r²SCAN run on TiMoN2 in P63/mmc, no. 194 finished: formation energy = -1.1 eV/atom
r²SCAN run on KNaB2O4 in R32 finished: mean atomic volume = 13 Å^3/atom
r²SCAN+rVV10 run on Na2LiPO4 in I-42m, no. 121 finished: theoretical electronic band gap = 4.6 eV
r²SCAN+D4 run on W2MoSe6 in P-62m finished: minimum splitting between the top two valence bands near the VBM = 0.00 eV, minimum eigenvalue of the hole effective-mass tensor = 0.94 m0, m_h* along the heaviest direction = 1.39 m0, energy separation between the highest and second-highest valence bands at the VBM k-point = 0.08 eV, max(⟨m_e*⟩, ⟨m_h*⟩) = 1.20 m0
BSE on r²SCAN run on RbSnIO6 in P312 finished: O K-edge XLD = 0.724 Mb, BSE depth of the lowest-energy O K-edge XAS peak below the CBM = 2.3 eV
DD-r²SCANH with spin-orbit coupling run on CuZn2GaS4 in I-42m, no. 121 finished: theoretical electronic band gap = 2.9 eV
r²SCAN+rVV10 run on NbO2Br in Ama2, no. 40 finished: mean atomic volume = 19 Å^3/atom
HSE06 run on NaLaCdO3 in Imm2, no. 44 finished: formation energy = -2.1 eV/atom
r²SCAN run on LaZnSb2 in P4/nmm, no. 129 finished: magnetization M = 0.0 μB/atom
vdW-DF-cx run on K3As in P63/mmc finished: formation energy = -0.4 eV/atom; vs measured: formation enthalpy -190 kJ/mol (298 K, thermochemical tables)
r²SCAN+rVV10, from the optical spectrum run on Ti4O5 in I4/m, no. 87 finished: Drude plasma frequency = 4.68 eV
r²SCAN, for the best-conducting or the mean polarisation run on fluorite-type PtGa2 finished: lowest plasmon energy (best-conducting or mean polarization) = 14.85 eV
Boltzmann equation in PBEsol run on CsLuO2 in P63/mmc, no. 194, temperature: 300 finished: mean phonon contribution to the thermal conductivity κ_ph (300 K, PBEsol) = 7.17 W/(m·K)
r²SCAN+U run on Li2MnF5 in C2/m, no. 12 finished: theoretical direct gap E_g^dir = 2.16 eV
r²SCAN run on Mg2Mo3O8 in P63mc, no. 186 finished: calculated density = 5.42 g/cm3, decomposition energy (negative if stable) = -57 meV per atom, cohesive energy = 5.74 eV/atom
r²SCAN+rVV10 run on CsBa2GeS4Cl in P21/c, no. 14 (remark: without LO-TO splitting) finished: highest-frequency Γ mode without LO–TO splitting = 405 cm⁻¹
r²SCAN+U run on LiYMo3O8 in P3m1, no. 156 finished: mean atomic volume = 12 Å^3/atom
linear response in PBEsol run on MoP in I41md, no. 109 finished: total EPC strength = 0.53
at 1550 nm, r²SCAN carried to HSE06's gap by Miller's rule run on NaVN2 in I-42d, wavelength: 1550 finished: highest phase-matchable effective SHG coefficient at 1550 nm = 15.78 pm/V, phase-matched figure of merit d_eff²/n³ at 1550 nm = 11.262 pm²/V², orientationally averaged second-order non-linear coefficient d for a 1550 nm pump = 15.79 pm/V, d_max (all polarizations parallel, 1550 nm) = 21.57 pm/V
r²SCAN+rVV10 run on VOBr in P4/mmm finished: largest local moment = 1.44 Bohr magnetons, μ_0M_s = 0.00 T, spin polarization ratio at the Fermi energy (absolute value) = 0.0 %, energy of the lowest non-ferromagnetic order relative to the ferromagnetic state = -22 meV per magnetic atom
G0W0@r²SCAN run on Rb2AgAs in Cmcm, no. 63, start: r²SCAN finished: lowest direct QP gap from one-shot GW starting from r2SCAN = 2.16 eV, energy difference between the lowest direct and fundamental quasiparticle gaps (G₀W₀, r²SCAN starting point) = 0.00 eV
HSE06 run on Al3BC in P63/mmc, no. 194 finished: theoretical electronic band gap = 1.0 eV
HSE06 run on CsK2InP2 in Ibam finished: theoretical direct gap E_g^dir = 1.40 eV
r²SCAN+rVV10, averaged at 300 K run on PbFCl-type CaHBr finished: direction-averaged hole mass = 1.05 m0